Computed values

When VPtS4 (P2/m, No. 10) is calculated with PBE+D3(BJ) (remark: without LO-TO splitting), the maximum zone-center phonon frequency (no LO-TO splitting) is 336 cm-1. When ordered Ge0.75Si0.25 (R3m, No. 160) ((11-20) biaxial strain, ε = +2.4%) is calculated with DFT-PBEsol (remark: without LO-TO splitting), the maximum zone-center phonon frequency (no LO-TO splitting) is 380 cm-1. When RbSn2AsBr2 (P-6m2, No. 187) is calculated with PET-OMat-S (machine-learned potential) (remark: without LO-TO splitting), the maximum zone-center phonon frequency (no LO-TO splitting) is 152 cm-1. We ran PBE+D3 on boron nitride (F-43m, No. 216) (remark: without LO-TO splitting) and found that its maximum zone-center phonon frequency (no LO-TO splitting) is 1038 cm-1. Experimentally, BN (F-43m) has a highest zone-centre phonon of 1056 cm⁻¹ (zinc blende (cubic), Raman scattering). We ran PET-OMAD-S (machine-learned potential) on ordered In0.5Ga0.5Sb (P3m1, No. 156) (-1.5% [1-100] uniaxial strain) (remark: without LO-TO splitting) and found that its maximum zone-center phonon frequency (no LO-TO splitting) is 201 cm-1. We ran PET-OMat-S (machine-learned potential) on Cd4Hg2SSe5 (P3m1, No. 156) (remark: without LO-TO splitting) and found that its maximum zone-center phonon frequency (no LO-TO splitting) is 253 cm-1. When zinc oxide is calculated with MACE-MPA-0+D3(BJ) (machine-learned potential) (remark: without LO-TO splitting), the maximum zone-center phonon frequency (no LO-TO splitting) is 521 cm-1. As measured, it has a highest zone-centre phonon of 552 cm⁻¹ (the silent B1 mode, at 10 K, by inelastic neutron scattering, on a single crystal). We ran MACE-MPA-0 (machine-learned potential) on Li4GeCO6 (C2, No. 5) (remark: without LO-TO splitting) and found that its maximum zone-center phonon frequency (no LO-TO splitting) is 1392 cm-1.